First-principles data

According to r²SCAN, trigonal Hf2Tl2B (space group P-3m1) (face: (0 0 1)) has an area-weighted mean surface energy from the Wulff construction of 1.12 J m-2, a flatness of the Wulff construction of 1.64, a particle elongation (Gibbs–Wulff construction) of 1, a formation energy at a particle size of 5 nm of -0.121 eV/atom and an A({0001})/A_total from the Wulff construction of 32 %.
At the DFT code (r2SCAN) level, As-doped (10^17.4 cm⁻³) CdTe alloyed with 25% ZnTe and grown at 420 °C with an anion share of 0.2 (remark: in holes, at the solubility limit) shows a log10 of the doping limit per cubic centimeter of 19.02.
According to HSE, trigonal Sc2CBr2 (space group P3m1) has a calculated VBM–CBM gap of 1.63 eV.
According to r2SCAN+rVV10, the (0001) surface of HgSnCl6 (space group R-3) (another cut) (remark: may be polar) has a surface energy γ of 0.65 J m-2.
According to r²SCAN, Li2HfO3 (space group C2/c) has a net spin moment of 0.00 Bohr magnetons per atom.
At the PBEsol against the same mixture level, tetragonal Ag3Te2 (space group P4/nmm) (compare: mixture) shows a PBEsol decomposition energy ΔE_decomp (compound minus competing-phase mixture) of 65 meV per atom.
At the r²SCAN level, trigonal Co2GaSn2 (space group P-3m1) (spin-paired calculation) shows a shear modulus of 62 GPa and a Young's modulus of 161 GPa.
At the r²SCAN level, tetragonal Li3Mg2BiTe2 (space group I-4m2) shows a net spin moment of 0.00 Bohr magnetons per atom.
At the DFT code (r2SCAN) level, Na-doped (10^19.6 cm⁻³) SnSe alloyed with 10% SnS and grown at 650 °C with an anion share of 1 (remark: in holes, at the solubility limit) shows a log10 of the doping limit per cubic centimeter of 20.62.
At the GGA-PBEsol level, the AlAs/GaSb heterostructure with a cation-first interface and +0% strain in GaSb shows an unsigned barrier strain of 7.70 %.
At the r2SCAN+rVV10 level, the (001) face of tetragonal Rb2Ti2As2H (space group I4/mmm) shows a surface energy γ of 0.08 J m-2.
According to VASP (PBEsol), 10^18.7 cm⁻³ Zn-doped Si–23 at.% Ge grown at a temperature of 700 °C has a log10 p (cm^-3) of 18.38, a log10 of the number of compensating elementary charges per cm³ of 15.3 and a solute supersaturation Δμ of 0.528 eV.
At the r2SCAN+rVV10 level, rhombohedral rubidium germanium chloride (RbGeCl3) (space group R3m) shows a net spin moment of 0.00 Bohr magnetons per atom.
At the DD-r2SCANH level, anhydrite (calcium sulfate) (space group Cmcm) shows a DD-r2SCANH minimum direct gap minus fundamental gap of 0.53 eV.
According to DD-r2SCANH with spin-orbit coupling, orthorhombic MgMoO4·H2O (space group Fddd) has a DD-r2SCANH minimum direct gap minus fundamental gap of 0.00 eV.
In the lab, PbSbO2Br (alloy, I4/mmm) shows a band gap of 2.67 eV (UV/Vis diffuse reflectance). According to HSE, tetragonal PbSbO2Br (space group I4mm) has a calculated minimum vertical gap between the valence and conduction bands of 3.00 eV.
At the VASP (PBEsol) level, CuGaS2, doped with 10^19 cm⁻³ Cd and 10^19.1 cm⁻³ Ge, grown at 600 °C with anion share 1 and copper share 0.9 shows a log10 of the number of compensating elementary charges per cm³ of 18.04 and a solute supersaturation Δμ of -0.209 eV.
According to r²SCAN, Ba2NiCu2N2 (space group Cmce) has a volume per atom of 19.9 A^3/atom.
At the GGA-PBE level, the (0001) face of trigonal nickel dioxide (NiO2) (space group P-3m1) (spin-paired calculation) shows a VBM depth below vacuum of 8.05 eV.
According to r²SCAN, orthorhombic LaPtZn (space group Pnma) has a ΔEf of -0.97 eV/atom.
At the HSE level, orthorhombic MgBe2O3 (space group Cmc21) shows a calculated minimum vertical gap between the valence and conduction bands of 7.21 eV.
At the VASP (PBEsol with hybrid band edges) level, silicon grown at 1200 °C under a hydrogen partial pressure of 10^−3 bar with gallium and tin concentrations of 10^20.1 and 10^20 cm⁻³ respectively shows a log10 p (cm^-3) of 20.10.
At the r2SCAN+rVV10 level, the (20-1) face of monoclinic strontium metavanadate (SrV2O6) (space group C2/m) shows a surface energy γ of 0.51 J m-2.
According to r2SCAN+rVV10, tetragonal CuAlGeTe4 (space group I-4) has a volumetric mass density of 5.41 g/cc, a formation energy ΔEcp relative to the most competing phases of 1 meV per atom and an E_coh of 3.38 eV/atom.